When D019 MoRh3 (No. 194) is calculated with DFT-PBEsol, the average volume per atom is 13.8 Å³/atom. Measurements on it find a volume of 14.02 Å³/atom (diffraction).